Simulation summary

When TaO<sub>2</sub> in R-3m, #166 is calculated with LDA, the density of states within about 0.2 eV of the Fermi level is 0.706 states/eV per atom and the mean Fermi velocity is 3.155 10⁵ m/s. We ran SCAN on MgSnAs<sub>2</sub> in R3m, #160 (remark: doubtful) and found that its density of states within about 0.2 eV of the Fermi level is 0.049 states/eV per atom. When NbWCSi in P4/mmm, #123 is calculated with LDA (VWN), the density of states within about 0.2 eV of the Fermi level is 0.605 states/eV per atom and the mean Fermi velocity is 5.339 10⁵ m/s. We ran vdW-DF2 on Li<sub>2</sub>ScTa in Pmm2, #25 (ε_[100] = +1.5%, uniaxial) (remark: doubtful: the average over energy may be far from the value at the Fermi level itself, and can even change the other way) and found that its density of states within about 0.2 eV of the Fermi level is 0.913 states/eV per atom. Experiment gives TiCo2Sn (Fm-3m) an ordered moment of 1.03 μB (for Co, Moment per Co). We ran LDA on Heusler TiCo2Sn in Fm-3m (remark: doubtful: the smearing may have much effect on the result) and found that its density of states within about 0.2 eV of the Fermi level is 0.905 states/eV per atom, its mean Fermi velocity is 1.904 10⁵ m/s, its spin polarisation near the Fermi level is -16.62 % and its largest spin moment on one atom is 0.777 μB. We ran PBE on Nb<sub>4</sub>C<sub>2</sub>PS in P-6m2, #187 and found that its density of states within about 0.2 eV of the Fermi level is 0.426 states/eV per atom. When Pt<sub>3</sub>Pd<sub>5</sub> in Cmm2, #35 (+2% biaxial strain in (001), no Poisson relaxation) is calculated with PBE, the density of states within about 0.2 eV of the Fermi level is 2.043 states/eV per atom. We ran PBEsol on TiNbC<sub>2</sub> in P4/mmm, #123 (+4.5% biaxial strain parallel to (001)) and found that its density of states within about 0.2 eV of the Fermi level is 0.350 states/eV per atom, its mean Fermi velocity is 6.117 10⁵ m/s, its energy relative to the unstrained cell is 78.99 meV/atom and its mean in-plane stress, positive in tension is 24.23 GPa.